Calculated properties

Crystal & Space group & System & Theory & Remark & Result & experiment \\
\hline
NaCaPd₈Al₂ (102) surface & P4/nmm & - & r²SCAN & - & surface energy γ 1.25 J m-2 & - \\
Bi₃O₄F & I23 & - & GGA-PBEsol & - & theoretical smallest valence-to-conduction band separation at the same k-point 2.88 eV & - \\
BaCu₃Si & Pmma & - & r²SCAN & - & atomic volume 22.0 Å^3/atom & - \\
Na₂SO₄ (001) surface & Fddd & - & HSE06, as a correction to r2SCAN & about 2.1 eV less on a face of like energy & IP_HSE06 8.37 eV; HSE06 electron affinity 1.24 eV & - \\
NiAu31Tl15GeAs4P28 & Pm & - & r²SCAN & - & mass density 10.09 g/cc; energy relative to competing phases 28 meV/atom; E_coh 3.32 eV/atom; DOS at EF 0.32 per eV per atom & - \\
NaHf₃N₄ & P6₃/mmc & - & r²SCAN & - & K0 167 GPa & - \\
2H-MoTe₂ & - & - & vdW-DF-cx & - & ΔEf -0.27 eV/atom & MoTe2 (P21/m): formation enthalpy -84 kJ/mol (powder, 298.15 K, quoted from O'Hare and Hope) \\
CuTaO3 & C2/m & - & r²SCAN & - & shear elastic modulus 32 GPa; elastic modulus 81 GPa & - \\
CaZn2P2 & P-3m1 & (0001) surface & the study of adsorption in HSE06+D4 (starting from r2SCAN's structures) & - & CO adsorption energy (HSE06+D4) -0.30 eV & - \\
FeCo2P3 & Pnma & - & r²SCAN & - & shear elastic modulus 137 GPa; elastic modulus 339 GPa & - \\
ZnB6N6 & P31m & - & r²SCAN & - & magnetization M 0.00 μB per atom & - \\
CsRbLa₂Th₂Ti₂O₁₂ & P1 & - & r²SCAN & - & atomic volume 14.9 Å^3/atom & - \\